Computed values

Formula, Symmetry, Method, Formation enthalpy [eV atom⁻¹], experimental value
Al₆BeO₁₀, P2₁/c, revPBE, -2.79, Al6BeO10 (phase not stated): formation enthalpy -1344.9 kcal/mol (298 K)
rock-salt FRb, Fm-3m, PBE, -2.65, formation enthalpy -132.8 kcal/mol (298 K)
tetragonal BaO₂, -, HSE06, -1.91, "formation enthalpy -630 kJ/mol (tetragonal, 298 K)"
zinc-blende GaSb, F-43m, PBEsol, -0.12, formation enthalpy -41.9 kJ/mol
CsCl-type LuPd, -, B3LYP, -1.08, -
hexagonal InGaO3, P63/mmc, r2SCAN+rVV10, -2.03, -
AuCl₃, P2₁/c, HSEsol, -0.31, formation enthalpy -27 kcal/mol
Re₄Si₇, Cm, PBE, -0.41, -